Simulation summary

[PET-OMat-S (machine-learned potential)] tungsten molybdenum oxide (WMoO6) (space group P4/mmm): polycrystalline shear modulus in the Voigt-Reuss-Hill approximation = 127.5 GPa, Hill-averaged Young's modulus = 317.0 GPa, c11 = 561.8 GPa, c12 = 29.40 GPa, c13 = 28.07 GPa, c33 = 561.4 GPa
[LDA] rock salt indium(III) nitride: polycrystalline shear modulus in the Voigt-Reuss-Hill approximation = 109.6 GPa, Hill-averaged Young's modulus = 275.4 GPa, c11 = 305.5 GPa, c12 = 130.3 GPa, c44 = 127.3 GPa, ν_VRH = 0.257
[PET-OMat-S (machine-learned potential)] niobium tungsten silicide (NbW3Si8) (space group Immm): polycrystalline shear modulus in the Voigt-Reuss-Hill approximation = 152.3 GPa, Hill-averaged Young's modulus = 366.1 GPa, ν_VRH = 0.202, aggregate compressional wave velocity VP = 6.877 km s⁻¹, transverse sound velocity vt of the polycrystalline aggregate = 4.204 km s⁻¹, Debye temperature (elastic) = 574.1 K
[PET-OMAD-S (machine-learned potential)] B6Sb (space group R-3m): polycrystalline shear modulus in the Voigt-Reuss-Hill approximation = 124.5 GPa, Hill-averaged Young's modulus = 295.5 GPa, c11 = 358.8 GPa, c12 = 121.0 GPa, c13 = 40.91 GPa, c33 = 307.5 GPa
[PET-OMat-S (machine-learned potential)] intermetallic MnCo3 (space group Pm-3m): polycrystalline shear modulus in the Voigt-Reuss-Hill approximation = 144.3 GPa, Hill-averaged Young's modulus = 303.1 GPa, c11 = 225.3 GPa, c12 = 55.70 GPa, c44 = 206.1 GPa, ν_VRH = 0.050
[PBE+D4] wurtzite CdSe (space group P63mc): polycrystalline shear modulus in the Voigt-Reuss-Hill approximation = 13.34 GPa, Hill-averaged Young's modulus = 36.67 GPa, c11 = 67.05 GPa, c12 = 42.37 GPa, c13 = 35.53 GPa, c33 = 79.21 GPa [experiment: shear modulus = 15.3 GPa, Young's modulus = 42 GPa, C11 = 74.9 GPa (wurtzite, single crystal, 298 K, adiabatic), C12 = 46.1 GPa (wurtzite), C13 = 39.3 GPa (single crystal, 298 K), C33 = 83.6 GPa (hexagonal, single crystal, constant electric field)]
[PBEsol] intermetallic CePdSn (space group F-43m): polycrystalline shear modulus in the Voigt-Reuss-Hill approximation = 34.83 GPa, Hill-averaged Young's modulus = 93.09 GPa, c11 = 158.8 GPa, c12 = 62.81 GPa, c44 = 28.06 GPa
[PET-MAD-S 1.6+D3(BJ) (machine-learned potential)] gallium aluminum phosphide (Ga2AlP3) (space group P3m1): polycrystalline shear modulus in the Voigt-Reuss-Hill approximation = 49.10 GPa, Hill-averaged Young's modulus = 122.8 GPa, c11 = 157.5 GPa, c12 = 49.21 GPa, c13 = 39.04 GPa, c33 = 169.0 GPa
[PET-OMAD-S (machine-learned potential)] Zn2Pb2Se3Te (space group Pm): polycrystalline shear modulus in the Voigt-Reuss-Hill approximation = 15.85 GPa, Hill-averaged Young's modulus = 42.07 GPa
[SevenNet-l3i5 (machine-learned potential)] Cs2SeBr3I3 (space group R3m): polycrystalline shear modulus in the Voigt-Reuss-Hill approximation = 2.55 GPa, Hill-averaged Young's modulus = 6.76 GPa, c11 = 10.01 GPa, c12 = 4.91 GPa, c13 = 4.57 GPa, c33 = 10.80 GPa
[MACE-MPA-0 (machine-learned potential)] bismuth iron aluminum oxide (BiFe2AlO6) (space group R3): polycrystalline shear modulus in the Voigt-Reuss-Hill approximation = 60.48 GPa, Hill-averaged Young's modulus = 160.6 GPa, c11 = 262.4 GPa, c12 = 128.7 GPa, c13 = 99.36 GPa, c33 = 227.9 GPa
[MACE-MPA-0 (machine-learned potential)] CuAlO2 (space group P3m1): polycrystalline shear modulus in the Voigt-Reuss-Hill approximation = 35.54 GPa, Hill-averaged Young's modulus = 94.32 GPa, c11 = 191.5 GPa, c12 = 94.32 GPa, c13 = 52.88 GPa, c33 = 99.51 GPa
[SevenNet-l3i5 (machine-learned potential)] lanthanum yttrium tantalum oxide (LaYTa2O8) (space group P2): polycrystalline shear modulus in the Voigt-Reuss-Hill approximation = 57.93 GPa, Hill-averaged Young's modulus = 150.2 GPa, ν_VRH = 0.296, aggregate compressional wave velocity VP = 5.196 km s⁻¹, transverse sound velocity vt of the polycrystalline aggregate = 2.795 km s⁻¹, Debye temperature (elastic) = 391.2 K
[PBEsol] zinc blende indium(III) antimonide: polycrystalline shear modulus in the Voigt-Reuss-Hill approximation = 20.10 GPa, Hill-averaged Young's modulus = 52.11 GPa, c11 = 60.46 GPa, c12 = 33.65 GPa, c44 = 26.37 GPa, ν_VRH = 0.296 [experiment: shear modulus = 23 GPa (isotropic average), Young's modulus = 61.9 GPa (zincblende, isotropic polycrystal average), C11 = 67 GPa (single crystal, 298 K), C12 = 36.45 GPa (zincblende), C44 = 30.2 GPa (single crystal, 300 K), Poisson's ratio = 0.27 (sphalerite)]
[PET-OMat-S (machine-learned potential)] FeSrNO2 (space group P4/mmm): polycrystalline shear modulus in the Voigt-Reuss-Hill approximation = 56.72 GPa, Hill-averaged Young's modulus = 143.9 GPa, c11 = 184.1 GPa, c12 = 74.59 GPa, c13 = 53.22 GPa, c33 = 201.3 GPa
[PBEsol] zinc blende magnesium sulphide: polycrystalline shear modulus in the Voigt-Reuss-Hill approximation = 18.25 GPa, Hill-averaged Young's modulus = 49.60 GPa, c11 = 71.29 GPa, c12 = 52.04 GPa, c44 = 27.97 GPa
[EAM (force field)] Co2CuAl (space group P-6m2): polycrystalline shear modulus in the Voigt-Reuss-Hill approximation = 38.78 GPa, Hill-averaged Young's modulus = 102.9 GPa, c11 = 155.9 GPa, c12 = 86.07 GPa, c13 = 57.89 GPa, c33 = 176.8 GPa
[PET-MAD-S 1.6 (machine-learned potential)] intermetallic Mg10Al3Sn (space group Cm): polycrystalline shear modulus in the Voigt-Reuss-Hill approximation = 24.43 GPa, Hill-averaged Young's modulus = 62.33 GPa, ν_VRH = 0.276, aggregate compressional wave velocity VP = 5.698 km s⁻¹, transverse sound velocity vt of the polycrystalline aggregate = 3.170 km s⁻¹, Debye temperature (elastic) = 377.4 K
[PET-OMat-S (machine-learned potential)] TiCr3O6 (space group R3): polycrystalline shear modulus in the Voigt-Reuss-Hill approximation = 88.24 GPa, Hill-averaged Young's modulus = 221.6 GPa, c11 = 276.9 GPa, c12 = 104.7 GPa, c13 = 94.96 GPa, c33 = 225.7 GPa
[PET-OMat-S+D3(BJ) (machine-learned potential)] WMoSi4 (space group P2): polycrystalline shear modulus in the Voigt-Reuss-Hill approximation = 146.4 GPa, Hill-averaged Young's modulus = 361.1 GPa, ν_VRH = 0.233, aggregate compressional wave velocity VP = 7.133 km s⁻¹, transverse sound velocity vt of the polycrystalline aggregate = 4.207 km s⁻¹, Debye temperature (elastic) = 588.5 K
[PBE] Ga3As2P (space group I-4m2): polycrystalline shear modulus in the Voigt-Reuss-Hill approximation = 44.02 GPa, Hill-averaged Young's modulus = 108.0 GPa, c11 = 132.1 GPa, c12 = 20.63 GPa, c13 = 45.05 GPa
[PET-MAD-S 1.6 (machine-learned potential)] Pb2SSe (space group Imma): polycrystalline shear modulus in the Voigt-Reuss-Hill approximation = 24.62 GPa, Hill-averaged Young's modulus = 63.76 GPa, highest Γ-point phonon frequency of the simulation cell = 200.0 cm^-1, energy relative to the R-3m ordering = 3.560 meV atom⁻¹, ν_VRH = 0.295, aggregate compressional wave velocity VP = 3.305 km s⁻¹
[MACE-MPA-0+D3(BJ) (machine-learned potential)] MgSiO3 (space group R32): polycrystalline shear modulus in the Voigt-Reuss-Hill approximation = 124.6 GPa, Hill-averaged Young's modulus = 313.2 GPa, c11 = 374.2 GPa, c12 = 155.9 GPa, c13 = 109.2 GPa, c33 = 438.5 GPa [experiment: MgSiO3 (Pnma): shear modulus = 177 GPa (Brillouin scattering); MgSiO3 (phase not stated): Young's modulus = 90 GPa (ceramic)]
[GFN1-xTB (tight binding)] AlIn2P2As (space group P3m1): polycrystalline shear modulus in the Voigt-Reuss-Hill approximation = 21.60 GPa, Hill-averaged Young's modulus = 58.11 GPa, c11 = 96.32 GPa, c12 = 48.11 GPa, c13 = 41.72 GPa, c33 = 107.2 GPa